[r²SCAN] RbAg2AuS2 [C2/c]: computed smallest direct gap = 2.015 eV
[HSE] B4BiAsSb2 [Amm2], (001)-plane biaxial strain: -0.8%: computed smallest direct gap = 1.127 eV, median energy of the optical transitions = 5.624 eV, energy relative to the unstrained cell = 1.633 meV/atom, mean in-plane stress, positive in tension = -1.888 GPa
[GW (G0W0@LDA)] alpha-PbCsCl3: computed smallest direct gap = 3.398 eV
[evGW@r2SCAN] GaPO4 [P6222]: computed smallest direct gap = 9.044 eV; vs experimental value: GaPO4 (P3121): band gap = 7.1 eV
[B3PW91] Al3InSbAs3 [Pmm2]: computed smallest direct gap = 1.911 eV
[HSE06+D3(BJ)] C4H5N3O5 [P-1], at 2 GPa: computed smallest direct gap = 3.583 eV
[r2SCAN+D3(BJ)] Ga2STe2 [C2/m]: computed smallest direct gap = 1.175 eV
[v2-sregTM] yttrium indium chloride (YInCl6) [C2/c]: computed smallest direct gap = 3.940 eV
[LDA] La2SnBr2 [R-3m]: computed smallest direct gap = 0.391 eV
[GGA-PBEsol] tantalum niobium nitride (TaNb3N4) [Cm]: computed smallest direct gap = 0.625 eV
[rVV10] CClN [P4/nmm]: computed smallest direct gap = 5.672 eV
[DD-PBE0] 4H-ZnS [P63mc], +0.5% biaxial strain in the (11-20) plane: computed smallest direct gap = 3.250 eV, median energy of the optical transitions = 7.416 eV; vs experimental value: unstrained ZnS (4H, P63mc): band gap = 3.85 eV
[r2SCANh] Bi4As2Se3 [P-3m1], uniaxial strain ∥ [1-100]: +1.5%, transverse dimensions constant: computed smallest direct gap = 0.946 eV
[PBEsol+D3] C24H18N6 [P-1], at 1.5 GPa: computed smallest direct gap = 0.203 eV
[HSE] Ga3PAsSb [P3m1], uniaxial strain ∥ [0001]: +2%: computed smallest direct gap = 0.219 eV
[MVS] La2Si2O7 [C2/m]: computed smallest direct gap = 5.594 eV
[HSE06+D3] C5H14ClN3 [P21/c], at 6 GPa: computed smallest direct gap = 5.855 eV
[HSE] HfTiFe3Sb2 [R3m], on the lattice of HfTiFe3As2: computed smallest direct gap = 1.982 eV, median energy of the optical transitions = 4.252 eV
[AM05] barium molybdenum oxide (Ba2MoO5) [I4mm]: computed smallest direct gap = 3.333 eV
[HSE] rubidium thallium zinc antimonide (RbTlZn2Sb2) [P-3m1]: computed smallest direct gap = 0.909 eV
[HSE] zinc oxide (ZnO) [Pm-3m] (remark: doubtful): computed smallest direct gap = 2.095 eV; vs experimental value: ZnO (P63mc): band gap = 3.44 eV (0 K)
[vdW-DF3-opt1] SiH4 [C2/c], at 6 GPa: computed smallest direct gap = 4.950 eV
[evGW0@r2SCAN] Zn2SnSiW2O12 [P-3]: computed smallest direct gap = 4.287 eV
[GGA-PBEsol] strontium copper oxide (SrCu2O2) [I41/amd], (110)-plane biaxial strain: +1.5%: computed smallest direct gap = 1.557 eV; vs experimental value: unstrained SrCu2O2 (I41/amd): band gap = 3.3 eV